First-principles data

When hcp Ru [P63/mmc] is calculated with EAM (force field), the C44 is 199.8 GPa, the Hill-averaged Poisson ratio is 0.316, the longitudinal sound velocity vl (polycrystalline) is 7.610 km s⁻¹, the polycrystalline shear wave velocity is 3.946 km s⁻¹ and the Debye temperature derived from elastic moduli is 551.1 K. In the lab, it shows a C44 of 180.6 GPa (hcp, single crystal, 298 K, adiabatic), a Poisson's ratio of 0.25 (hcp), a longitudinal speed of sound of 6530 m/s, or 6.53 km/s (hcp, 293 K), a transverse speed of sound of 3.74 km/s (hcp) and a Debye temperature of 600 K (hexagonal).
We ran PBE+D3(BJ) on trigonal W₃MoS₇Se [P3m1] (-1% (0001) biaxial strain) (remark: doubtful) and found that its relative permittivity εr (electronic contribution, averaged over directions) is 12.12.
We ran PBEsol on orthorhombic GaAl₁₁ [Amm2] (sheared by +1.12% between the [010] and [001] axes) and found that its mean density of states in a window of roughly ±0.4 eV centred on EF is 0.387 states/eV per atom, its strain energy per atom is 0.076 meV per atom and its tangential stress is 0.230 GPa.
We ran PBE on NiAs-type MnSe [P63/mmc] (+3% biaxial strain in the (0001) plane) and found that its calculated band gap is 0.28 eV. When unstrained MnSe (NaCl type, Fm-3m) is measured, the band gap is 2.5 eV.
We ran PBE on rhombohedral Li₂ScTaRh₄ [R3̄m] and found that its mean density of states in a window of roughly ±0.2 eV centred on EF is 0.460 states/eV per atom.
We ran GFN1-xTB (tight binding) on trigonal PbSi₇C₈ [P3m1] ([0001] axis strained uniaxially by -0.75%) and found that its strain energy per atom is 0.837 meV per atom and its uniaxial stress (tension positive) is -2.953 GPa.
When a sheet of NbSe2 (+1.2% biaxial strain in its plane) is calculated with PBEsol, the work function φ is 5.65 eV.
When orthorhombic Sr₂HfTiO₆ [Amm2] is calculated with PET-OMat-S+D3(BJ) (machine-learned potential), the volume is 13.1 Å3/atom.
We ran MACE-MPA-0 (machine-learned potential) on rhombohedral LaScO₃ [R3c] and found that its volume is 13.6 Å3/atom. Experimentally, LaScO3 (Pnma) has a volume of 13.31 Å³/atom (diffraction).
We ran GLLB-SC on orthorhombic Ta₂O₅ [Cmmm] (+1.6% axial strain along [100] at fixed cross-section) and found that its direction-averaged hole mass mh (harmonic mean) is 2.446 m_e.
We ran MACE-MPA-0 (machine-learned potential) on monoclinic AlPO₄ [P2₁] (+3% (010) biaxial strain) and found that its volume is 17.4 Å3/atom. Experiment gives unstrained AlPO4 (P3221) a volume of 12.88 Å³/atom (298 K, diffraction).
We ran PBEsol on monoclinic NaLiVO₂ [Pm] and found that its net magnetization is 0.00 μ_B/atom.
We ran r2SCAN on RuFeTe4 [P2/m] and found that its Debye temperature derived from elastic moduli is 355.5 K.
We ran PBE on tetragonal Au₉InSnSb [P4mm] and found that its mean density of states in a window of roughly ±0.4 eV centred on EF is 0.339 states/eV per atom.
When Cu6SbAsSe8 [Amm2] (+1.5% biaxial strain in the (001) plane) is calculated with optB88-vdW, the mean density of states in a window of roughly ±0.4 eV centred on EF is 0.505 states/eV per atom, the strain energy per atom is 1.856 meV per atom and the average in-plane normal stress (+ tensile, − compressive) is 0.779 GPa.
When orthorhombic CrVO₄ [Pmn2₁] (constrained to the CrNbO₄ lattice) is calculated with AM05, the net magnetization is 0.50 μ_B/atom.
We ran r2SCAN+SOC on hexagonal Ba₃P [P6₃/mcm] (pressure: 2 GPa) and found that its volume is 48.1 Å3/atom.
When wurtzite AlSb is calculated with r2SCAN, the calculated band gap is 1.38 eV. Experiment gives AlSb (cubic, F-43m) a band gap of 1.62 eV (298 K).
We ran MACE-MPA-0 (machine-learned potential) on Cu2CdSnO4 [P-3m1] and found that its formation energy per atom is -0.96 eV atom⁻¹.
We ran PBE+U on monoclinic Na₃BiCr₂O₆ [C2/m] and found that its maximum local spin moment is 2.970 Bohr magnetons.
We ran r2SCAN+D3(BJ) on monoclinic Mo₄S₃Se₄Te [Cm] ([010] axis strained uniaxially by -1.6%) (remark: doubtful) and found that its conduction-band effective mass is 0.62 m_e.
When orthorhombic GaAlPSb [Pmm2] is calculated with PBEsol, the calculated lowest direct bandgap is 0.294 eV.
We ran PBEsol on L12 NbZn3 [Pm-3m] and found that its C44 is 101.8 GPa, its Hill-averaged Poisson ratio is 0.256, its longitudinal sound velocity vl (polycrystalline) is 5.508 km s⁻¹, its polycrystalline shear wave velocity is 3.156 km s⁻¹ and its Debye temperature derived from elastic moduli is 427.6 K.
When trigonal Ga₃Al₂InN₆ [P31m] is calculated with PBEsol, the lowest optical-branch frequency at the BZ center (negative for an imaginary mode) is 131.8 cm⁻¹, the relative permittivity εr (electronic contribution, averaged over directions) is 5.678, the n_avg (long-wavelength limit, mean over directions) is 2.383 and the birefringence Δn (ne − no) is 0.033.